| formula | symmetry | system | lab value | functional | remark | computed E_gap [eV] |
|---|---|---|---|---|---|---|
| tetragonal Co4Rh | I4/m | - | - | DFT-LDA | - | 0.00 |
| CaZnMg2O4 | Pmm2 | - | - | HISS | - | 5.30 |
| monoclinic Sr4HfPbO8 | P2/m | +2.25% shear deformation between [001] and [010] | - | HISS+SOC | - | 4.31 |
| tetragonal TiSiC2 | P-4m2 | uniaxial strain ε = +2% along [001] | - | HSE06 hybrid DFT | - | 0.93 |
| tetragonal Sr2CoO2Cl2 | I4/mmm | - | - | r2SCAN-L | - | 0.00 |
| trigonal ordered Ga2.5Al0.5N2Sb | P3m1 | - | - | HISS | - | 0.00 |
| tetragonal TiCrIr6 | P4/mmm | - | - | HSE06 hybrid DFT | - | 0.00 |
| monoclinic gallium tantalate | C2/m | - | GaTaO4 (P2/c): band gap 4.61 eV (powder, diffuse reflectance) | BEEF-vdW | - | 4.20 |
| monoclinic PdGeS4 | C2/m | - | - | r2SCAN+rVV10 | - | 0.68 |
| orthorhombic MgHfZnGa | Pmmm | ε_biax = +2.25% in the (010) plane | - | HSE06 hybrid DFT | - | 0.00 |
| tetragonal Y3FeNi2 | P4/mmm | - | - | HSE06 hybrid DFT | - | 0.00 |
| tetragonal CuGaGe | P4/nmm | - | - | r2SCAN+SOC | - | 0.00 |
| iridium | - | uniaxial strain ε = -0.8% along [110] | unstrained Ir (Fm-3m): band gap 0 eV (a metal, no gap) | HISS | - | 0.00 |
| tetragonal indium | I4/mmm | under biaxial strain of +3% in the (100) plane, other dimensions fixed | unstrained In (I4/mmm): band gap 0 eV (a metal, no gap) | HSE06 hybrid DFT | - | 0.00 |
| hexagonal silver fluoride | P63/mmc | under biaxial strain of +2.4% in the (0001) plane, other dimensions fixed | unstrained AgF (Fm-3m): band gap 2.8 eV (4.8 K) | LAK | - | 0.43 |
| trigonal RbKZrF6 | P312 | - | - | PBE0+SOC | - | 9.81 |
| triclinic PtSe2I6 | P-1 | lattice parameters set to PtSe2Br6 values | - | r2SCANh | - | 1.15 |
| hexagonal Mo3Ru5 | P-6m2 | - | - | rev-vdW-DF2 | - | 0.00 |
| monoclinic Pb2Sn2HgTe5 | Cm | - | - | r2SCAN meta-GGA | - | 0.35 |
| monoclinic KAgPCl6 | C2 | - | - | DFT (PBEsol) | - | 0.00 |
| rhombohedral NaBa2AgBr6 | R3 | - | - | DD-RSH-CAM | - | 6.11 |
| Hf3RhCu2 | P4/mmm | - | - | r2SCAN+SOC | - | 0.00 |
| rhombohedral rubidium iodate | R3m | - | band gap 4.0 eV (powder) | GW (G0W0@PBE) | - | 4.65 |
| 8H-zinc sulfide | - | ε_biax = -1.2% in the (10-10) plane | unstrained ZnS (8H, P63mc): band gap 3.83 eV | HISS | - | 3.98 |
| cubic ZnGa7 | Fm-3m | - | - | HSE06 hybrid DFT | - | 0.00 |
| NaIrTe2 | R3m | - | - | HSE06 hybrid DFT | - | 1.03 |
| orthorhombic NaIn2I3 | Immm | under biaxial strain of -4.5% in the (010) plane, other dimensions fixed | - | SCAN+rVV10 | - | 1.40 |
| tetragonal FeBe3 | P4/mmm | uniaxial strain ε = +0.8% along [110] | - | HSE06 hybrid DFT | not the ground state; doubtful: it relaxed to a cell whose proportions differ from the given one's by over 8% | 0.00 |
| double perovskite Sr2AlTaO6 | Fm-3m | +2.4% uniaxial strain along [001], other dimensions held | - | ωB97X | - | 10.30 |
| bismuthinite (bismuth sulfide) | Pnma | +3.6% shear deformation between [010] and [100] | unstrained Bi2S3 (orthorhombic, Pnma): band gap 1.25 eV | TASK | - | 2.34 |
| magnesium aluminate spinel | Fd-3m | +2.4% [111] uniaxial strain, lateral dimensions fixed | - | r2SCAN meta-GGA | - | 5.88 |
| tetragonal KLiHgSe2 | I-4m2 | - | - | evGW0@r2SCAN | - | 1.72 |